ZrCuP2 (P4/nmm, #129) by r2SCAN => computed bandgap 0.00 eV
Mg6Ti9N16 (Cmcm, #63) by HSE06 => computed minimum direct energy gap 1.55 eV
Ca6ZrO8 (Fmmm) by r2SCAN => atomic volume 14.2 Å^3/atom
CaPoO3 (Pna21, #33) by HSE06 => computed bandgap 4.31 eV
K2Ta3Se6 (P-62m, #189) by r2SCAN => theoretical density 6.81 g/cm3, energy above the lowest-energy combination of other phases 22 meV atom⁻¹, cohesive energy 4.83 eV/atom, N(E_F) 0.36 per eV per atom
ZnBeS2 (Cm, #8) by HSE06 with spin-orbit coupling where it matters, at 300 K => hole density-of-states effective mass (HSE06) 0.91 mₑ
chalcopyrite AgGaS2 (I-42d) by r2SCAN => atomic volume 21.5 Å^3/atom [experiment: volume 21.30 Å³/atom (diffraction)]
GaVO4 (Cmcm) by HSEsol => computed minimum direct energy gap 5.01 eV, computed band gap including spin-orbit coupling 4.96 eV, theoretical density 4.56 g/cm3, energy above the lowest-energy combination of other phases -7 meV atom⁻¹
Gd2HfO5 (Pnma, #62) by r2SCAN => modulus of rigidity (G) 64 GPa, elastic modulus 164 GPa
Ni2Pd3Te5Se5 (Cm, #8) by r²SCAN+rVV10 => modulus of rigidity (G) 24 GPa, elastic modulus 63 GPa
Ba24AuZr5O36 (P1, #1) by r²SCAN0 (remark: the magnetic order is undecided) => magnetic moment 0.02 μ_B/atom
Cu7Si2 (C2/c) by r2SCAN => magnetic moment 0.00 μ_B/atom